Simulation summary

Calculations on NiPtCoFe in Cm with GGA-PBE yield an electronic density of states near the Fermi level (within about 0.4 eV) of 0.928 states/eV per atom, a spin polarisation near the Fermi level of -47.53 % and a largest on-site spin moment of 2.716 Bohr magnetons. With PET-OMAD-S (machine-learned potential), we obtain for Pt6Ge2Si in P-6 an elastic modulus C44 of 73.14 GPa. Calculations on a (001)-oriented TiSe surface in Pnma (slab thickness = 6.3 Å) with GGA-PBE yield a surface formation energy of 0.77 J/m². Calculations on indium substituting for silicon (site 5 of 7) in SnSi7C8 in Cm (1 in every 14 substituted) with r²SCANh (remark: doubtful) yield a net spin magnetization integrated over the cell of 0.000 Bohr magnetons and a largest on-site spin moment of 0.006 Bohr magnetons. With r²SCAN+D3(BJ), we obtain for B2 CeTe an electronic density of states near the Fermi level (within about 0.2 eV) of 2.412 states/eV per atom, a mean Fermi speed of 1.040 10⁵ m/s, a spin polarisation near the Fermi level of 89.46 % and a largest on-site spin moment of 1.372 Bohr magnetons. Experimentally, CeTe (Fm-3m) has an ordered moment of 0.3 μB (for Ce). Calculations on a (11-20)-oriented wurtzite AlP surface (slab thickness = 7.8 Å) with GGA-PBE yield an electron affinity (EA) of 3.93 eV. With GGA-PBEsol, we obtain for the (010) surface of Ru2P in Pnma (3.8 Å film) an electronic density of states near the Fermi level (within about 0.2 eV) of 1.259 states/eV per atom. Calculations on SnZrGeSi3N8 in Pm with r²SCAN+rVV10 (remark: doubtful) yield a hole effective mass m_h* harmonically averaged over directions of 2.410 mₑ. With GGA-PBEsol, we obtain for manganese substituting for magnesium in InMgBa2Ge2 in Pmm2 (1 in every 4 substituted) an energy of substitution of 0.98 eV. With LAK, we obtain for baddeleyite-type HfO2 a calculated direct band gap of 4.824 eV. As measured, it has a smallest direct gap of 5.61 eV (monoclinic, powder, 300 K, diffuse reflectance). With LDA, we obtain for a sheet of GaTe in R3m (3 layers) (remark: doubtful) an IP of 4.86 eV. Experiment gives GaTe (C2/m) an ionisation energy of 4.95 eV. With PET-OMAD-S (machine-learned potential), we obtain for a two-dimensional (2D) nanosheet of BiSbSe2Te in R3m (1L) (remark: doubtful: it includes the strain energy of another functional's geometry) a formation energy per atom of -0.22 eV/atom. With SevenNet-l3i5 (machine-learned potential), we obtain for a neutral vacant barium site in In4Ba in I4/mmm (25-atom supercell, Ba-rich conditions) (remark: doubtful) an E_f of 2.19 eV. Calculations on TaNbN2 in P-6m2 with GGA-PBEsol yield a cell length a of 2.930 Å, a c-axis lattice parameter of 5.732 Å, a mass density of 11.76 g/cm3, a mean distance to the closest neighbouring atom of 2.215 Å and a shortest interatomic distance of 2.213 Å. Calculations on Sn3TiSi4S16 in I-4m2 with PBE+D3(BJ) yield an electron band mass of 0.69 mₑ. Calculations on Sn2Si3C5 in P3m1 with GGA-PBE yield a formation energy per atom of 0.32 eV/atom.